Computed values

With rVV10, we obtain for CrPt3 [Pm-3m] (on the lattice of CrAu3) (remark: without LO-TO splitting) a top optical phonon of 121 cm-1.

Calculations on Ti3Ge [Pm-3n, no. 223] with PET-OMAD-S (machine-learned potential) (remark: without LO-TO splitting) yield a top optical phonon of 283 cm-1.

Calculations on Sn2GeSi [R3m] with r²SCAN (remark: without LO-TO splitting) yield a top optical phonon of 368 cm-1.

With r2SCAN+D3(BJ), we obtain for SnBrI3 [P2_1, no. 4] (P = 2 GPa) (remark: doubtful; without LO-TO splitting) a top optical phonon of 260 cm-1.

Calculations on MnRuCoAl [F-43m] with PBEsol (remark: without LO-TO splitting) yield a top optical phonon of 349 cm-1.

Calculations on BeO2 [Pa-3, no. 205] (biaxially strained by +1% in the (001) plane) with r2SCAN+D3(BJ)-ATM (remark: without LO-TO splitting) yield a top optical phonon of 963 cm-1.

With PBEsol, we obtain for BaCrNiAs2 [I-4m2, no. 119] (remark: without LO-TO splitting) a top optical phonon of 304 cm-1.

With PET-OMat-S (machine-learned potential), we obtain for PtAl3 [R-3m, no. 166] (remark: without LO-TO splitting) a top optical phonon of 351 cm-1.

With BEEF-vdW, we obtain for MgTiZn2 [Fm-3m, no. 225] (remark: without LO-TO splitting) a top optical phonon of 257 cm-1.

With r2SCAN+D4, we obtain for ordered K0.75Rb0.25I [Cmmm, no. 65] (remark: without LO-TO splitting) a top optical phonon of 125 cm-1.

Calculations on LiPtGa [P6_3/mmc, no. 194] with PET-OMat-S (machine-learned potential) (remark: without LO-TO splitting) yield a top optical phonon of 435 cm-1.

Calculations on cubic ZrAl3 with PBEsol (remark: without LO-TO splitting) yield a top optical phonon of 329 cm-1.

With LDA, we obtain for α-As2Te3 [C2/m] (remark: without LO-TO splitting) a top optical phonon of 193 cm-1. Experiment gives it a highest zone-centre phonon of 200 cm⁻¹ (alpha, monoclinic, powder, 300 K, Raman spectroscopy).

With vdW-DF-cx, we obtain for MgCu2Ga [P4/mmm] (remark: without LO-TO splitting) a top optical phonon of 300 cm-1.

With SevenNet-l3i5 (machine-learned potential), we obtain for Zr2N2O [C2/m] (remark: without LO-TO splitting) a top optical phonon of 652 cm-1.

Calculations on Sc2RuPt [P4/mmm, no. 123] (biaxially strained by +2% in the (100) plane) with PET-OMAD-S (machine-learned potential) (remark: without LO-TO splitting) yield a top optical phonon of 318 cm-1.

Calculations on RbCa2Cl5 [Immm, no. 71] ([010], [100] shear strain component = +3.6%) with PET-OMAD-S (machine-learned potential) (remark: without LO-TO splitting) yield a top optical phonon of 252 cm-1.

Calculations on MgTaPt2 [P4/mmm] with r²SCAN (remark: without LO-TO splitting) yield a top optical phonon of 298 cm-1.

With PBEsol, we obtain for HfNb2O7 [Pa-3, no. 205] (remark: without LO-TO splitting) a top optical phonon of 984 cm-1.

With optPBE-vdW, we obtain for NbAs2 [C2/m, no. 12] (remark: without LO-TO splitting) a top optical phonon of 275 cm-1. When it is measured, the highest zone-centre phonon is 300 cm⁻¹ (monoclinic, single crystal, 10 K, polarized Raman scattering).

Calculations on Sc2GaSi2 [P4/mbm, no. 127] with PBEsol (remark: without LO-TO splitting) yield a top optical phonon of 446 cm-1.

With r²SCAN, we obtain for ZnSbO2I [P2_1/m, no. 11] (remark: doubtful: it relaxed to a cell whose proportions differ from the given one's by over 8%; without LO-TO splitting) a top optical phonon of 627 cm-1.

Calculations on TaPt [Cmcm, no. 63] (biaxially strained by -3% in the (010) plane) with EAM (force field) (remark: without LO-TO splitting) yield a top optical phonon of 152 cm-1.

Calculations on PdTeO3 [P21/m] with r2SCAN+rVV10 (remark: without LO-TO splitting) yield a top optical phonon of 702 cm-1.